Computed values

| Formula | Space group | Method | V/N [A^3/atom] | observed |
|---|---|---|---|---|
| BaPbAl4O8 | Pm, #6 | DFT-LDA | 14.0 | - |
| beryllium hydride | I-42d, #122 | DFT (PBEsol) | 7.6 | BeH2 (Ibam): volume 8.09 Å³/atom (diffraction) |
| In3GaAs4 | Amm2, #38 | WC | 28.3 | - |
| Sr3NBi | Pm-3m, #221 | PET-MAD-S 1.6 (machine-learned potential) | 28.5 | - |